First-principles data

When the point defect N_C in Al2CS (space group R3m) ((0001) biaxial strain ε∥ = -2% (ordered-cell indexing), 1 of 7 sublattice sites) is calculated with PBE, the lattice constant a is 3.386 Å, the length of lattice vector c is 18.25 Å, the average distance from the impurity site to the 4 nearest atoms is 1.971 Å and the lattice volume change on a per-atom basis is -0.725 %. We ran PBE on the point defect B_Ge (site 2 of 2) in 4H-germanium (site fraction 1/32) and found that its lattice constant a is 4.017 Å, its length of lattice vector c is 13.23 Å, its average distance from the impurity site to the 4 nearest atoms is 2.187 Å and its lattice volume change on a per-atom basis is -3.636 %. When CdO (Fm-3m) is measured, a = 4.72 Å (rock salt, X-ray diffraction) and the density is 8.15 g/cm³ (rock-salt). We ran PBEsol on cadmium oxide (CdO) (space group Fm-3m) and found that its lattice constant a is 4.707 Å, its density is 8.178 g cm⁻³, its average distance from each atom to its closest neighbor is 2.354 Å and its mean Cd–neighbor distance (6 nearest neighbors) is 2.354 Å. We ran PBE on Pb2SnS2Se (space group P3m1) and found that its lattice constant a is 4.261 Å, its length of lattice vector c is 10.44 Å, its density is 6.841 g cm⁻³, its average distance from each atom to its closest neighbor is 2.985 Å and its separation of the closest pair of atoms is 2.959 Å. When the point defect Si_B (site 2 of 2) in GaB2P3 (space group Cmc21) (25% Si substitution) is calculated with PBE, the lattice constant a is 3.469 Å, the unit-cell edge length b is 19.05 Å, the length of lattice vector c is 5.641 Å, the average distance from the impurity site to the 4 nearest atoms is 2.243 Å and the lattice volume change on a per-atom basis is 7.808 %. When Ga2BP3 (space group Pm) is calculated with PBE, the lattice constant a is 6.406 Å, the unit-cell edge length b is 3.641 Å, the length of lattice vector c is 8.995 Å, the density is 3.850 g cm⁻³, the average distance from each atom to its closest neighbor is 2.158 Å and the β (conventional cell) is 91.13 deg. When GeSb2S4 (space group R3m) is calculated with r2SCAN+rVV10, the lattice constant a is 3.836 Å and the length of lattice vector c is 38.41 Å. Measurements on ZrTe (Pnma) find a = 7.391, b = 3.772, c = 6.943 Å (293 K, diffraction, on the paper's own axes). When MnP-type zirconium monotelluride is calculated with PBE, the lattice constant a is 7.411 Å, the unit-cell edge length b is 3.784 Å, the length of lattice vector c is 7.004 Å, the density is 7.399 g cm⁻³, the average distance from each atom to its closest neighbor is 2.880 Å and the separation of the closest pair of atoms is 2.880 Å. We ran PBEsol on the point defect Au_Cu (next to 2 Al, 6 Cu and 4 Ni) in NiCu2Al (space group P2/m) (+3.6% biaxial strain in the (010) plane (indexed on the ordered cell), 25% Au doping) and found that its lattice constant a is 4.321 Å, its unit-cell edge length b is 2.716 Å, its length of lattice vector c is 4.450 Å, its average distance from the impurity site to the 12 nearest atoms is 2.620 Å and its lattice volume change on a per-atom basis is 4.150 %. When Cd3Hg2Zn2Te7 (space group R3m) is calculated with PBE, the lattice constant a is 4.600 Å and the length of lattice vector c is 79.03 Å. We ran PBE on Sb substituting for Te in Te (space group P3121) (1 in 27) (remark: doubtful: the k-mesh, or the interpolation on it, may be too coarse) and found that its lattice constant a is 4.568 Å, its length of lattice vector c is 5.852 Å, its average distance from the impurity site to the 2 nearest atoms is 2.905 Å and its lattice volume change on a per-atom basis is -1.900 %. We ran PBEsol on Al substituting for V in a sheet of VSe2 (under +1.6% of biaxial strain in its plane, 1 in 12) (remark: not the ground state) and found that its lattice constant a is 3.313 Å, its vertical height h between the lowest and highest atoms is 3.180 Å, its average distance from the impurity site to the 6 nearest atoms is 2.487 Å and its relative change in area per atom is 0.000 %.